{"formula": "TiTa2Ru", "sg": "I4/mmm", "xc": "r2SCAN", "room-temperature resistivity [uOhm cm]": 17.6}
{"formula": "Hf2NbSi", "sg": "P4/mmm", "xc": "LDA", "mean atomic volume [A^3/atom]": 17.5}
{"formula": "orthorhombic SrPbTi2O6", "sg": "Pmm2", "xc": "MACE-MPA-0 (machine-learned potential)", "softest optical mode frequency at q = 0 (negative if unstable) [cm^-1]": 67.33}
{"formula": "orthorhombic Ti2IrAl5", "sg": "C222", "xc": "HISS+SOC", "density of states within about 0.2 eV of the Fermi energy [states/eV per atom]": 0.342}
{"formula": "Sc2S3", "sg": "C2/c", "xc": "PBEsol", "remark": "without LO-TO splitting", "maximum zone-center phonon frequency (no LO-TO splitting) [cm^-1]": 356}
{"formula": "trigonal TaMoS3Te", "sg": "P3m1", "case": "+2% (0001) biaxial strain, out-of-plane dimension fixed", "xc": "rVV10", "spin polarization near EF [%]": 0.55, "highest spin moment of any atom [μ_B]": 0.244, "total energy per atom referenced to zero strain [meV atom⁻¹]": 8.980, "half-trace of the in-plane stress tensor (compression negative) [GPa]": 3.338}
{"formula": "tetragonal LiCuC2", "sg": "P4/mmm", "xc": "rev-vdW-DF2", "remark": "without LO-TO splitting", "maximum zone-center phonon frequency (no LO-TO splitting) [cm^-1]": 1963}
{"formula": "monoclinic YNbO4", "sg": "P2/c", "xc": "r2SCAN", "CBM effective mass [mₑ]": 1.99}
{"formula": "MgZnO2", "sg": "P4/mmm", "case": "+1% uniaxial strain along [110], other dimensions held", "xc": "HSE06", "computed lowest direct band-gap energy E_dir [eV]": 4.556, "experimental value": "MgZnO2 (alloy, P63mc): band gap = 4.5 eV (film)"}
{"formula": "hexagonal ZrTi5O6", "sg": "P-62m", "xc": "MACE-MPA-0 (machine-learned potential)", "E_form [eV per atom]": -2.51}
{"formula": "trigonal Al3PBiSb", "sg": "P3m1", "xc": "HSE06", "incompressibility [GPa]": 60}
{"formula": "alpha-B", "sg": "R-3m", "case": "-1.2% biaxial strain in the (0001) plane", "xc": "r2SCAN", "computed lowest direct band-gap energy E_dir [eV]": 1.781, "experimental value": "B (amorphous): smallest direct gap = 1.38 eV (film, from spectral dependence of imaginary permittivity, optical constants)"}
{"formula": "MgV2O6", "sg": "C2/m", "case": "-1.6% biaxial strain in the (010) plane", "xc": "HSE06", "remark": "without LO-TO splitting", "maximum zone-center phonon frequency (no LO-TO splitting) [cm^-1]": 1063, "experimental value": "unstrained MgV2O6 (C2/m): highest zone-centre phonon = 925 cm⁻¹ (powder, Raman)"}
{"formula": "NaKInGaF6", "sg": "F-43m", "case": "+4.5% shear strain between [001] and [110]", "xc": "r2SCAN", "total energy per atom referenced to zero strain [meV atom⁻¹]": 1.211, "shear stress component [GPa]": 0.650}
{"formula": "orthorhombic MgB2C2", "sg": "Pnnm", "case": "applied [010]–[001] shear of +5.4%", "xc": "r2SCAN", "mean nearest-neighbour (NN) spacing [angstrom]": 1.710, "shortest bond length from C to its first coordination sphere [angstrom]": 1.570, "longest C bond length in the first coordination shell [angstrom]": 1.595}
{"formula": "fluorite-type CoSi2", "sg": "Fm-3m", "xc": "LAK", "mean atomic volume [A^3/atom]": 12.7, "experimental value": "volume = 12.87 Å³/atom (diffraction)"}